DFT results

PBE gives Ge₅HfN₈ [Pm, No. 6] a bulk modulus of 152 GPa.

r2SCAN predicts that Mo₃ReS₈ [P6̄m2, No. 187] has a density of states within about 0.4 eV of the Fermi level of 0.206 states/eV per atom and a spin polarisation near the Fermi level of 44.03 %.

RPBE gives β-SiC a formation energy of -0.27 eV/atom. Experimentally, it has a formation enthalpy of -65.3 kJ/mol (cubic, beta, 298.15 K).

SevenNet-0 (machine-learned potential) predicts that high-temperature hexagonal CsCuCl₃ has a volume of 27.8 Å³/atom. When CsCuCl3 (P6122) is measured, the volume is 26.94 Å³/atom (diffraction).

PBE+D3(BJ) predicts that NbTe₂ [P6₃/mmc, No. 194] has a lowest optical phonon at the zone centre (negative if imaginary) of 31.76 cm⁻¹.

HSE06 gives ordered Hf₀.₂₅Ti₀.₇₅O₂ [C2/m, No. 12] a theoretical smallest direct gap of 3.491 eV.

MACE-MPA-0 (machine-learned potential) predicts that layered LiCoO₂ [R3̄m, No. 166] has a bulk modulus of 146 GPa. Measurements on it find a bulk modulus of 141 GPa (layered rhombohedral (O3), powder, 300 K, high-pressure synchrotron XRD).

Tersoff (force field) gives GeSi7 [Pm] (-2.4% uniaxial strain along [001]) a volume of 20.1 Å³/atom.